Calculated properties

When intermetallic MoCoNi6 (Amm2, No. 38) is calculated with r²SCAN with spin–orbit coupling, the magnetocrystalline anisotropy K is 0.11 MJ/m³, the magnetic anisotropy energy (MAE) is 0.030 meV per magnetic atom, the μ₀H_K is 0.77 T and the magnetic hardness parameter κ is 1.04. When L21 Fe2VSn is calculated with PBE0, the formation energy from the elements is 0.05 eV per atom. We ran r²SCAN with spin–orbit coupling on GdMg2MnH8 (gadolinium magnesium manganese hydride) (P-3m1, No. 164) and found that its Gd orbital moment for magnetization along the c axis is 0.010 μB, its Mn orbital moment for magnetization along the c axis is 0.001 μB, its Gd orbital magnetic moment (spin quantization axis along a) is 0.025 μB and its Mn orbital magnetic moment (spin quantization axis along a) is -0.002 μB. We ran DFT-r2SCAN on intermetallic Hf2RuPt5 (Pbam, No. 55) and found that its V_zz at the Ru nucleus is -3.11 ×10²¹ V/m², its asymmetry parameter of the electric field gradient at Ru is 0.05, its abs(C_Q) for Ru is 34.6 MHz and its max. NQR freq. (Ru) is 10.4 MHz. When Cl on O's site in WO3 (Pbcn) (site 8d at 0.22 0.49 0.01, in the growth that favours it most) is calculated with r²SCAN with HSE06 band edges (remark: further charges may be stable), the defect formation energy at mid-gap is -0.42 eV. We ran r²SCAN with HSE06 band edges on the point defect Hf(Sm) in Sm2O2(CN2) (P-3m1, No. 164) (defect formation energy minimized over growth conditions) and found that its ΔE_f(q = +1) with the Fermi energy at the VBM is -1.87 eV. When CuInW2O8 (copper indium tungsten oxide) (C2/c, No. 15) is calculated with GW (G0W0 from r²SCAN), the calculated E_g (direct) is 1.22 eV, the calculated fundamental gap including spin–orbit effects is 1.15 eV and the calculated smallest same-k valence-to-conduction gap with SOC is 1.20 eV. When intermetallic Ba4AuSn (C2/c, No. 15) is calculated with DFT-r2SCAN, the spin polarization of the density of states at the Fermi level is 14 %. We ran r²SCAN with HSE06 band edges on the point defect Nb(i) in β-BiNbO4 (remark: further charges may be stable) and found that its (+5/+4) charge transition level above the VBM is 2.60 eV, its (+5/+4) charge transition level below the CBM is 1.25 eV, its (+4/+3) charge transition level above the VBM is 2.79 eV, its (+4/+3) charge transition level below the CBM is 1.05 eV, its (+3/+1) charge transition level above the VBM is 2.98 eV and its (+3/+1) charge transition level below the CBM is 0.87 eV. When the 99Ru Mössbauer spectrum of La8Ru2In (C2/m) is calculated with DFT-r2SCAN, the V_zz at the Ru nucleus is 6.83 ×10²¹ V/m². When SnSe2/BiTeCl bilayer is calculated with r²SCAN+rVV10 with HSE06 band edges (remark: this method failed a lab check: barrier for holes), the VBO (bottom layer relative to the top layer) is -0.674 eV. In experiments on GeTe (R3m), the shear modulus is 20 GPa (resonant ultrasound spectroscopy at room temperature), the Young's modulus is 50.9 GPa (resonant ultrasound spectroscopy at room temperature) and the Poisson's ratio is 0.27 (resonant ultrasound spectroscopy at room temperature). When α-GeTe (R3m) is calculated with PBE0, the G_iso is 25.4 GPa, the polycrystalline Young's modulus E is 60.9 GPa, the Poisson's ratio (polycrystalline average) is 0.198, the elastic modulus C11 is 92.7 GPa, the elastic modulus C12 is 20.2 GPa and the elastic modulus C13 is 19.8 GPa. We ran DFT-r2SCAN on the 197Au Mössbauer parameters of intermetallic Zr2AuZn (Amm2, No. 38) and found that its nuclear quadrupole splitting of Au is 3.73 mm/s, its V_zz at the Au nucleus is 35.0 ×10²¹ V/m² and its asymmetry parameter of the electric field gradient at Au is 0.18. We ran r²SCAN with spin–orbit coupling on intermetallic Ti2FeAl2 (I41/amd, No. 141) and found that its Fe orbital moment for magnetization along the c axis is 0.016 μB and its Fe orbital magnetic moment (spin quantization axis along a) is 0.015 μB. We ran DFT-r2SCAN on the 193Ir Mössbauer parameters of KIrV2O8 (potassium iridium vanadium oxide) (C2/m, No. 12) and found that its nuclear quadrupole splitting of Ir is -1.96 mm/s, its V_zz at the Ir nucleus is -11.9 ×10²¹ V/m² and its asymmetry parameter of the electric field gradient at Ir is 0.66. We ran r²SCAN with spin–orbit coupling on Mg6MnVO8 (P4/mmm) and found that its magnetocrystalline anisotropy K is 0.058 MJ/m³ and its magnetic anisotropy energy (MAE) is 0.028 meV per magnetic atom.